Computed values

Formula; Symmetry; experiment; Theory; Result
Ba2BiNbO6; C2/m; Ba2BiNbO6 (double perovskite, R-3): smallest direct gap = 3.24 eV (film, UV-vis transmission and reflection); DFT (r2SCAN); calculated smallest direct gap 2.427 eV
NaSnP; P6_3mc, No. 186; band gap = 0.95 eV (powder, diffuse reflectance); PBEsol+D3(BJ); calculated band gap 0.4 eV